## face-centered cubic cobalt
EAM (force field) results
Hill-averaged shear modulus G<sub>H</sub>: 59.93 GPa
VRH Young's modulus: 161.5 GPa
C11: 213.5 GPa
C12: 157.5 GPa
C44: 99.09 GPa
isotropic Poisson ratio (VRH): 0.347
lab value: Young's modulus 199.7 GPa (β (fcc), 298 K), C11 225 GPa (298 K), C12 160 GPa (298 K), C44 92 GPa (298 K), Poisson's ratio 0.337 (β (fcc), 298 K); Co (P63/mmc): shear modulus 75 GPa

## Cs<sub>2</sub>BiSbTe<sub>4</sub> (space group #12)
PBEsol results
Hill-averaged shear modulus G<sub>H</sub>: 15.13 GPa
VRH Young's modulus: 38.36 GPa
isotropic Poisson ratio (VRH): 0.268
polycrystalline longitudinal elastic wave velocity v<sub>l</sub>: 2.841 km s⁻¹
S-wave velocity of the polycrystalline material: 1.600 km s⁻¹

## Y3ScNi4Sb4 (space group P-43m)
MACE-MPA-0 (machine-learned potential) results
volume per atom: 21.0 Å³/atom

## PbCdSSe (space group R3m)
PBE results
calculated band gap: 0.92 eV

## barium cadmium vanadium oxide (Ba<sub>3</sub>CdV<sub>2</sub>O<sub>9</sub>) (space group #164)
SevenNet-0 (machine-learned potential) results
remark: without LO-TO splitting
ω<sub>max</sub>(Γ): 761 cm⁻¹

## Si<sub>3</sub>Ge<sub>2</sub>Sn (space group #44)
PBEsol results
bulk modulus K: 73 GPa

## Bi2SbSe3 (space group P3m1), +2% biaxial strain in the (0001) plane
PET-OMAD-S+D3(BJ) (machine-learned potential) results
volume per atom: 27.0 Å³/atom

## TiSTe (space group #160), at 2 gigapascals
PBE+D3(BJ) results
volume per atom: 20.8 Å³/atom

## MoSi2-type CuZr<sub>2</sub>
r²SCAN results
remark: without LO-TO splitting
ω<sub>max</sub>(Γ): 219 cm⁻¹

## Ta<sub>3</sub>C<sub>2</sub>Si (space group #194)
PBEsol results
volume per atom: 12.6 Å³/atom

## iron aluminum fluoride (FeAlF<sub>5</sub>) (space group #71)
PBEsol results
longest Fe–neighbour distance in the first coordination sphere: 1.933 angstrom

## ZrSi<sub>5</sub>C<sub>2</sub>Ge<sub>4</sub> (space group #8)
PET-OMat-S (machine-learned potential) results
volume per atom: 18.6 Å³/atom

## Al<sub>3</sub>P<sub>2</sub>As (space group #8)
RPBE results
remark: doubtful
electron band mass: 0.33 m₀

## ordered Sn<sub>0.25</sub>Ge<sub>0.375</sub>Si<sub>0.375</sub> (space group #8)
PET-MAD-S 1.6 (machine-learned potential) results
volume per atom: 24.6 Å³/atom

## HgIn<sub>2</sub>As<sub>2</sub>Br<sub>2</sub> (space group #5)
PBE results
distance from bromine to the closest atom in its first coordination shell: 2.717 angstrom
longest Br–neighbour distance in the first coordination sphere: 2.873 angstrom

## cubic zirconia
PBEsol results
energy relative to the P21/c phase: 48.62 meV/atom

## magnesium zinc oxide (MgZn<sub>2</sub>O<sub>3</sub>) (space group #156), -2% axial strain in the [1-100] direction
PBEsol results
electron band mass: 0.22 m₀

## Mg<sub>3</sub>Zn<sub>3</sub>SSe<sub>5</sub> (space group #156)
PET-OMAD-S (machine-learned potential) results
Hill-averaged shear modulus G<sub>H</sub>: 17.89 GPa
VRH Young's modulus: 48.31 GPa
C11: 79.59 GPa
C12: 41.77 GPa
C13: 35.49 GPa
C33: 99.62 GPa

## SnTe<sub>2</sub>O<sub>6</sub> (space group #205)
optB86b-vdW results
electron band mass: 0.49 m₀

## Li-Ca-Cd-Sn compound Li<sub>4</sub>CaCdSn<sub>2</sub> (space group #166)
SevenNet-0 (machine-learned potential) results
remark: without LO-TO splitting
ω<sub>max</sub>(Γ): 313 cm⁻¹

## Sc-Y-Os-Mg compound ScYOsMg (space group #216)
PBE results
E<sub>f</sub>: -0.12 eV per atom

## SnSiO4 (space group P21)
PBEsol results
volume per atom: 14.7 Å³/atom

## aluminum lead tantalum oxide (AlPb<sub>2</sub>TaO<sub>6</sub>) (space group #225), at the lattice parameters of ScPb<sub>2</sub>TaO<sub>6</sub>
rSCAN results
hole effective mass (harmonic mean over directions): 0.801 m₀

## TaV2N3 (space group P-3m1)
PBEsol results
density of electronic states g(E) within roughly 0.2 eV on either side of the Fermi level: 0.709 states/eV per atom

## LuGaYN3 (space group Imm2), at 12 GPa
PBE results
electron band mass: 0.32 m₀

## mercuric oxide (space group #154), ε<sub>biax</sub> = -1.5% in the (0001) plane
MACE-MPA-0+D3(BJ) (machine-learned potential) results
volume per atom: 16.6 Å³/atom
lab value: unstrained HgO (Imm2): volume 16.13 Å³/atom (diffraction)

## rutile tin dioxide (space group #136)
r²SCAN results
C33: 439.4 GPa
C44: 100.7 GPa
isotropic Poisson ratio (VRH): 0.292
lab value: C33 449 GPa (single crystal, ultrasonic pulse superposition), C44 103.1 GPa (single crystal, 300 K), Poisson's ratio 0.291 (polycrystal, 293 K)

## Pd-Cu compound Pd<sub>3</sub>Cu (space group #65), ε<sub>biax</sub> = +1.6% in the (001) plane
PBEsol results
volume per atom: 14.2 Å³/atom

## AsSbSTe2 (space group R3m)
PBE+D3(BJ) results
lowest zone-centre optic mode frequency (negative when imaginary): -46.96 cm⁻¹

## PtPdNi2Si4 (space group Pm), +2% biaxial strain in the (100) plane
revPBE results
density of electronic states g(E) within roughly 0.2 eV on either side of the Fermi level: 0.300 states/eV per atom

## CuZnSn2O6 (space group R3), at 4 GPa
PBE results
DOS(E<sub>F</sub>): 0.476 states/eV per atom
electron spin polarization in an energy window around E<sub>F</sub>: -100 %
largest on-site spin moment: 0.633 μ_B

## Bi<sub>2</sub>Se<sub>2</sub>Te, atomically thin sheet
r²SCAN results
electron affinity (EA): 4.75 eV